{"compound": "YLuAl2O6", "space_group": "P-3m1", "system": "-2% biaxial strain in the (10-10) plane", "method": "mBJ", "computed minimum direct band gap [eV]": 5.799}
{"compound": "InGaN2", "space_group": "P3m1", "system": "under biaxial strain of +1.5% in the (0001) plane", "method": "PBE", "computed minimum direct band gap [eV]": 0.462, "experiment": "In0.5Ga0.5N (alloy, wurtzite, P63mc): band gap = 1.75 eV (film, 295 K, optical absorption)"}
{"compound": "NaLaTi2O6", "space_group": "I-42m", "system": "under biaxial strain of -2.4% in the (001) plane", "method": "MS2", "computed minimum direct band gap [eV]": 2.553}
{"compound": "Sr2PbTiO6", "space_group": "P4/mmm", "method": "PBEsol", "computed minimum direct band gap [eV]": 1.099}
{"compound": "ZnO", "space_group": "F-43m", "method": "PBE+D4+U", "computed minimum direct band gap [eV]": 1.396, "experiment": "band gap = 3.27 eV (zinc blende)"}
{"compound": "Ga2SeS", "space_group": "P-6m2", "system": "uniaxial [1-100] strain of -1%", "method": "revPBE+D3(BJ)", "computed minimum direct band gap [eV]": 1.222}
{"compound": "cubic CsPbCl3", "space_group": "Pm-3m", "method": "PBEsol", "computed minimum direct band gap [eV]": 1.738}
{"compound": "InAlP2", "space_group": "P3m1", "method": "PBE+D3(BJ)", "computed minimum direct band gap [eV]": 1.275, "experiment": "In0.5Al0.5P (zincblende random alloy, F-43m): smallest direct gap = 2.6 eV (film, low-temperature optical absorption)"}
{"compound": "BaAlSiH", "space_group": "P3m1", "system": "under biaxial strain of -0.5% in the (0001) plane", "method": "LDA", "computed minimum direct band gap [eV]": 1.209}
{"compound": "Zn2SnGeO6", "space_group": "R3", "system": "under biaxial strain of +0.8% in the (10-10) plane", "method": "HSE06@PBE", "computed minimum direct band gap [eV]": 3.125}
{"compound": "RbLuSe2", "space_group": "R-3m", "system": "uniaxial [0001] strain of -1.5%", "method": "SCAN", "computed minimum direct band gap [eV]": 3.217}
{"compound": "Li2Ga2SeTe3", "space_group": "Fmm2", "system": "at 4.5 GPa", "method": "r2SCAN", "computed minimum direct band gap [eV]": 0.469}
{"compound": "HfZrO4", "space_group": "P-4m2", "system": "under biaxial strain of +1.2% in the (100) plane", "method": "HSE06@PBE", "computed minimum direct band gap [eV]": 6.328}
{"compound": "ScGe2NbO6", "space_group": "Amm2", "system": "under biaxial strain of -2% in the (001) plane", "method": "PBEsol", "computed minimum direct band gap [eV]": 2.833}
{"compound": "Li4Cl3Br", "space_group": "C2/m", "system": "under biaxial strain of -1.2% in the (010) plane", "method": "PBE", "computed minimum direct band gap [eV]": 5.662}
{"compound": "CdZnSeTe", "space_group": "P3m1", "method": "r2SCAN+D3(BJ)", "computed minimum direct band gap [eV]": 1.263}